According to Boltzmann equation in the hybrid HSE06, orthorhombic MgHg2Se3 (Imm2, #44) (temperature: 300) has a mean lattice thermal conductivity at 300 K by the Boltzmann equation in HSE06 of 1.20 W/(m K), a lattice thermal conductivity in its worst direction at 300 K by the Boltzmann equation in HSE06 of 0.79 W/(m K), a ratio of the best direction's lattice thermal conductivity to the worst's at 300 K by the Boltzmann equation in HSE06 of 2.00, a mean width of the phonons, as a share of their frequency, at 300 K by the Boltzmann equation in HSE06 of 5.30 % and a share of the lattice thermal conductivity that is tunnelling between modes at 300 K by the Boltzmann equation in HSE06 of 7.00 %.

According to Boltzmann equation in the hybrid HSE06, stannite CuZn2GaSe4 (I-42m, #121) (temperature: 300, grain: 1) has a mean lattice thermal conductivity at 300 K by the Boltzmann equation in HSE06 of 8.52 W/(m K), a lattice thermal conductivity in its worst direction at 300 K by the Boltzmann equation in HSE06 of 8.15 W/(m K), a ratio of the best direction's lattice thermal conductivity to the worst's at 300 K by the Boltzmann equation in HSE06 of 1.14, a mean width of the phonons, as a share of their frequency, at 300 K by the Boltzmann equation in HSE06 of 1.40 %, a share of the lattice thermal conductivity that is tunnelling between modes at 300 K by the Boltzmann equation in HSE06 of 2.00 % and a mean lattice thermal conductivity in grains of 1 nm at 300 K by the Boltzmann equation in HSE06 of 0.430 W/(m K).

At the Boltzmann equation in the hybrid HSE06 level, rhombohedral ZnAlAsS (R3m, #160) (temperature: 300) shows a mean lattice thermal conductivity at 300 K by the Boltzmann equation in HSE06 of 17.92 W/(m K), a lattice thermal conductivity in its worst direction at 300 K by the Boltzmann equation in HSE06 of 17.86 W/(m K), a ratio of the best direction's lattice thermal conductivity to the worst's at 300 K by the Boltzmann equation in HSE06 of 1.00, a mean width of the phonons, as a share of their frequency, at 300 K by the Boltzmann equation in HSE06 of 1.00 % and a share of the lattice thermal conductivity that is tunnelling between modes at 300 K by the Boltzmann equation in HSE06 of 1.00 %.

At the Boltzmann equation in the hybrid HSE06+D3 level, trigonal InSiS3 (P-31m, #162) (temperature: 300, grain: 100) shows a mean lattice thermal conductivity at 300 K by the Boltzmann equation in HSE06 of 5.49 W/(m K), a lattice thermal conductivity in its worst direction at 300 K by the Boltzmann equation in HSE06 of 2.74 W/(m K), a ratio of the best direction's lattice thermal conductivity to the worst's at 300 K by the Boltzmann equation in HSE06 of 2.51, a mean width of the phonons, as a share of their frequency, at 300 K by the Boltzmann equation in HSE06 of 1.97 %, a share of the lattice thermal conductivity that is tunnelling between modes at 300 K by the Boltzmann equation in HSE06 of 2.93 % and a mean lattice thermal conductivity in grains of 100 nm at 300 K by the Boltzmann equation in HSE06 of 2.89 W/(m K).

According to Boltzmann equation in the hybrid HSE06, monoclinic KLiZn3O4 (Cm, #8) (temperature: 300) has a mean lattice thermal conductivity at 300 K by the Boltzmann equation in HSE06 of 3.86 W/(m K), a lattice thermal conductivity in its worst direction at 300 K by the Boltzmann equation in HSE06 of 2.71 W/(m K), a ratio of the best direction's lattice thermal conductivity to the worst's at 300 K by the Boltzmann equation in HSE06 of 1.91, a mean width of the phonons, as a share of their frequency, at 300 K by the Boltzmann equation in HSE06 of 3.10 % and a share of the lattice thermal conductivity that is tunnelling between modes at 300 K by the Boltzmann equation in HSE06 of 7.72 %.

At the Boltzmann equation in the hybrid HSE06 level, R-phase BiFeO3 (temperature: 300) (remark: without scattering by spins) shows a mean lattice thermal conductivity at 300 K by the Boltzmann equation in HSE06 of 3.41 W/(m K), a lattice thermal conductivity in its worst direction at 300 K by the Boltzmann equation in HSE06 of 3.17 W/(m K) and a ratio of the best direction's lattice thermal conductivity to the worst's at 300 K by the Boltzmann equation in HSE06 of 1.11. As measured, it has a thermal conductivity of 2.17 W/(m K) (295 K, optothermal Raman thermometry).

According to Boltzmann equation in the hybrid HSE06, orthorhombic ZnSiAsP (I2_12_12_1, #24) (temperature: 300) has a mean lattice thermal conductivity at 300 K by the Boltzmann equation in HSE06 of 19.72 W/(m K), a lattice thermal conductivity in its worst direction at 300 K by the Boltzmann equation in HSE06 of 19.12 W/(m K), a ratio of the best direction's lattice thermal conductivity to the worst's at 300 K by the Boltzmann equation in HSE06 of 1.05, a mean width of the phonons, as a share of their frequency, at 300 K by the Boltzmann equation in HSE06 of 0.72 % and a share of the lattice thermal conductivity that is tunnelling between modes at 300 K by the Boltzmann equation in HSE06 of 0.44 %.

According to Boltzmann equation in the hybrid HSE06, Li2VF4 (Imma) (temperature: 300) (remark: without scattering by spins) has a mean lattice thermal conductivity at 300 K by the Boltzmann equation in HSE06 of 4.33 W/(m K), a lattice thermal conductivity in its worst direction at 300 K by the Boltzmann equation in HSE06 of 3.52 W/(m K) and a ratio of the best direction's lattice thermal conductivity to the worst's at 300 K by the Boltzmann equation in HSE06 of 1.56.

According to Boltzmann equation in the hybrid HSE06, monoclinic Cu2HgIn2S5 (Cm, #8) (temperature: 300) has a mean lattice thermal conductivity at 300 K by the Boltzmann equation in HSE06 of 1.87 W/(m K), a lattice thermal conductivity in its worst direction at 300 K by the Boltzmann equation in HSE06 of 1.58 W/(m K), a ratio of the best direction's lattice thermal conductivity to the worst's at 300 K by the Boltzmann equation in HSE06 of 1.48, a mean width of the phonons, as a share of their frequency, at 300 K by the Boltzmann equation in HSE06 of 3.65 % and a share of the lattice thermal conductivity that is tunnelling between modes at 300 K by the Boltzmann equation in HSE06 of 6.06 %.

According to Boltzmann equation in the hybrid HSE06, cubic Ba2InTaO6 (Fm-3m, #225) (temperature: 300) has a mean lattice thermal conductivity at 300 K by the Boltzmann equation in HSE06 of 5.56 W/(m K), a lattice thermal conductivity in its worst direction at 300 K by the Boltzmann equation in HSE06 of 5.56 W/(m K), a ratio of the best direction's lattice thermal conductivity to the worst's at 300 K by the Boltzmann equation in HSE06 of 1.00, a mean width of the phonons, as a share of their frequency, at 300 K by the Boltzmann equation in HSE06 of 2.32 % and a share of the lattice thermal conductivity that is tunnelling between modes at 300 K by the Boltzmann equation in HSE06 of 6.91 %.

At the Boltzmann equation in the hybrid HSE06 level, orthorhombic HfAsTe (Immm, #71) (temperature: 300) (remark: without scattering by electrons; metallic, and in good metals electrons carry most of the heat; the lattice part leaves out scattering by electrons, so may be too high) shows a mean lattice thermal conductivity at 300 K by the Boltzmann equation in HSE06 of 14.27 W/(m K), a lattice thermal conductivity in its worst direction at 300 K by the Boltzmann equation in HSE06 of 11.27 W/(m K) and a ratio of the best direction's lattice thermal conductivity to the worst's at 300 K by the Boltzmann equation in HSE06 of 1.44.

At the Boltzmann equation in the hybrid HSE06 level, Y3CoO6 (Cmc21) (temperature: 300) (remark: without scattering by spins) shows a mean lattice thermal conductivity at 300 K by the Boltzmann equation in HSE06 of 3.72 W/(m K), a lattice thermal conductivity in its worst direction at 300 K by the Boltzmann equation in HSE06 of 2.69 W/(m K) and a ratio of the best direction's lattice thermal conductivity to the worst's at 300 K by the Boltzmann equation in HSE06 of 1.89.

At the Boltzmann equation in the hybrid HSE06 level, Al2Si2O7 (C2/c) (temperature: 300) shows a mean lattice thermal conductivity at 300 K by the Boltzmann equation in HSE06 of 21.69 W/(m K), a lattice thermal conductivity in its worst direction at 300 K by the Boltzmann equation in HSE06 of 20.47 W/(m K), a ratio of the best direction's lattice thermal conductivity to the worst's at 300 K by the Boltzmann equation in HSE06 of 1.15, a mean width of the phonons, as a share of their frequency, at 300 K by the Boltzmann equation in HSE06 of 0.75 % and a share of the lattice thermal conductivity that is tunnelling between modes at 300 K by the Boltzmann equation in HSE06 of 2.55 %.

At the Boltzmann equation in the hybrid HSE06 level, monoclinic ordered CuGaSe0.5S1.5 (C2, #5) (temperature: 300) shows a mean lattice thermal conductivity at 300 K by the Boltzmann equation in HSE06 of 8.06 W/(m K), a lattice thermal conductivity in its worst direction at 300 K by the Boltzmann equation in HSE06 of 7.30 W/(m K), a ratio of the best direction's lattice thermal conductivity to the worst's at 300 K by the Boltzmann equation in HSE06 of 1.18, a mean width of the phonons, as a share of their frequency, at 300 K by the Boltzmann equation in HSE06 of 3.08 % and a share of the lattice thermal conductivity that is tunnelling between modes at 300 K by the Boltzmann equation in HSE06 of 1.72 %.

At the Boltzmann equation in the hybrid HSE06 level, pyroxene-type BiGaO3 (temperature: 300) shows a mean lattice thermal conductivity at 300 K by the Boltzmann equation in HSE06 of 2.90 W/(m K), a lattice thermal conductivity in its worst direction at 300 K by the Boltzmann equation in HSE06 of 1.66 W/(m K), a ratio of the best direction's lattice thermal conductivity to the worst's at 300 K by the Boltzmann equation in HSE06 of 2.61, a mean width of the phonons, as a share of their frequency, at 300 K by the Boltzmann equation in HSE06 of 2.75 % and a share of the lattice thermal conductivity that is tunnelling between modes at 300 K by the Boltzmann equation in HSE06 of 16.05 %.

At the Boltzmann equation in the hybrid HSE06 level, trigonal YAlTeO6 (P-31c, #163) (temperature: 300) shows a mean lattice thermal conductivity at 300 K by the Boltzmann equation in HSE06 of 11.69 W/(m K), a lattice thermal conductivity in its worst direction at 300 K by the Boltzmann equation in HSE06 of 9.67 W/(m K), a ratio of the best direction's lattice thermal conductivity to the worst's at 300 K by the Boltzmann equation in HSE06 of 1.31, a mean width of the phonons, as a share of their frequency, at 300 K by the Boltzmann equation in HSE06 of 0.90 % and a share of the lattice thermal conductivity that is tunnelling between modes at 300 K by the Boltzmann equation in HSE06 of 2.66 %.

At the Boltzmann equation in the hybrid HSE06 level, AgCuGa2Te2Se2 (C2) (temperature: 300) shows a mean lattice thermal conductivity at 300 K by the Boltzmann equation in HSE06 of 2.06 W/(m K), a lattice thermal conductivity in its worst direction at 300 K by the Boltzmann equation in HSE06 of 1.87 W/(m K), a ratio of the best direction's lattice thermal conductivity to the worst's at 300 K by the Boltzmann equation in HSE06 of 1.24, a mean width of the phonons, as a share of their frequency, at 300 K by the Boltzmann equation in HSE06 of 3.32 % and a share of the lattice thermal conductivity that is tunnelling between modes at 300 K by the Boltzmann equation in HSE06 of 4.93 %.

At the Boltzmann equation in the hybrid HSE06 level, tetragonal Na4IrO4 (I4/m, #87) (temperature: 300) (remark: without scattering by spins) shows a mean lattice thermal conductivity at 300 K by the Boltzmann equation in HSE06 of 4.07 W/(m K), a lattice thermal conductivity in its worst direction at 300 K by the Boltzmann equation in HSE06 of 3.71 W/(m K) and a ratio of the best direction's lattice thermal conductivity to the worst's at 300 K by the Boltzmann equation in HSE06 of 1.15.

At the Boltzmann equation in the hybrid HSE06 level, monoclinic Cu2ZnSiTe2S2 (C2, #5) (temperature: 300) shows a mean lattice thermal conductivity at 300 K by the Boltzmann equation in HSE06 of 4.82 W/(m K), a lattice thermal conductivity in its worst direction at 300 K by the Boltzmann equation in HSE06 of 4.61 W/(m K), a ratio of the best direction's lattice thermal conductivity to the worst's at 300 K by the Boltzmann equation in HSE06 of 1.09, a mean width of the phonons, as a share of their frequency, at 300 K by the Boltzmann equation in HSE06 of 2.59 % and a share of the lattice thermal conductivity that is tunnelling between modes at 300 K by the Boltzmann equation in HSE06 of 1.70 %.

According to Boltzmann equation in the hybrid HSE06, spinel MnFe2O4 (temperature: 300) (remark: without scattering by spins) has a mean lattice thermal conductivity at 300 K by the Boltzmann equation in HSE06 of 14.86 W/(m K), a lattice thermal conductivity in its worst direction at 300 K by the Boltzmann equation in HSE06 of 14.86 W/(m K) and a ratio of the best direction's lattice thermal conductivity to the worst's at 300 K by the Boltzmann equation in HSE06 of 1.00.